{"formula": "N3 Ti2 Zr1", "sg": "C2/m, No. 12", "case": "+2.4% (010) biaxial strain", "xc": "r2SCAN meta-GGA", "density of states within about 0.4 eV of the Fermi level [states/eV per atom]": 0.407, "energy relative to the unstrained cell [meV/atom]": 19.15, "mean in-plane stress, positive in tension [GPa]": 11.96}
{"formula": "hexagonal close-packed Y", "xc": "AM05", "lowest optical phonon at the zone centre (negative if imaginary) [cm⁻¹]": 88.52}
{"formula": "C1 Hf1 Mo1 N1", "sg": "R3m, No. 160", "xc": "SCAN", "density of states within about 0.2 eV of the Fermi level [states/eV per atom]": 0.375, "mean Fermi velocity [10⁵ m/s]": 5.278}
{"formula": "Al1 O4 Ta1", "sg": "I41md, No. 109", "case": "+1.5% (001) biaxial strain", "xc": "DFT (PBE)", "volume [Å³ per atom]": 10.8, "lab value": "unstrained Al1 O4 Ta1 (C2/m): volume = 11.73 Å³/atom (diffraction)"}
{"formula": "Ag3 Au3 Sn2", "sg": "Pmm2, No. 25", "xc": "DFT (PBE)", "density of states within about 0.2 eV of the Fermi level [states/eV per atom]": 0.271}
{"formula": "In1 Li1", "sg": "Pm-3m, No. 221", "xc": "r2SCAN meta-GGA", "remark": "without LO-TO splitting", "highest zone-center phonon frequency [cm⁻¹]": 301}
{"formula": "O2 Si1", "sg": "Cc, No. 9", "xc": "HSE06@PBE", "theoretical band gap [eV]": 7.42, "lab value": "O2 Si1 (phase not stated): band gap = 9.0 eV (indirect)"}
{"formula": "Mo1 O3", "case": "nanosheet, uniaxial strain of -0.5% in the sheet plane, transverse to the shortest primitive vector", "xc": "r2SCAN meta-GGA", "ionization potential [eV]": 8.86}
{"formula": "Bi1 Li2 O6 V1", "sg": "R3, No. 146", "xc": "PBE+U", "theoretical band gap [eV]": 1.22}
{"formula": "thiospinel Co3S4", "xc": "DFT (PBEsol)", "density of states within about 0.4 eV of the Fermi level [states/eV per atom]": 0.593}
{"formula": "TaCrC2", "sg": "P4/mmm", "case": "on the lattice of TaMoC2", "xc": "r2SCAN meta-GGA", "density of states within about 0.2 eV of the Fermi level [states/eV per atom]": 0.199, "mean Fermi velocity [10⁵ m/s]": 6.226, "spin polarisation near the Fermi level [%]": 17.93, "largest spin moment on one atom [μB]": 2.365}
{"formula": "Al3 In1 O6", "sg": "R-3, No. 148", "xc": "r²SCAN+D3(BJ)-ATM", "mean electron effective mass [electron masses]": 0.40}